| Compound | Space group | Case | experiment | Theory | Volume [Å³ per atom] |
|---|---|---|---|---|---|
| Ni$_2$B | I4/mcm | - | volume 8.82 Å³/atom (diffraction) | r²SCAN | 8.5 |
| NiGeF4 | C2/c | at 3 GPa | - | r2SCAN+rVV10 | 12.0 |
| PbTe | P6$_3$/mmc | - | PbTe (Fm-3m): volume 33.60 Å³/atom (diffraction) | r²SCAN | 35.4 |
| C4H3N3 | Pc | - | volume 10.74 Å³/atom (158 K, diffraction) | PET-OMat-S+D3(BJ) (machine-learned potential) | 11.0 |
| In5AlP5As | P3m1 | - | - | PBEsol | 25.0 |
| Ag$_2$PbSiO$_4$ | I$\bar{4}$ | - | - | PET-MAD-S 1.6 (machine-learned potential) | 14.4 |
| Pt$_2$PdSi$_2$ | P4/mbm | - | - | r²SCAN | 14.4 |
| TaSiSe$_2$ | P6$_3$/mmc | - | - | HSE06 | 20.9 |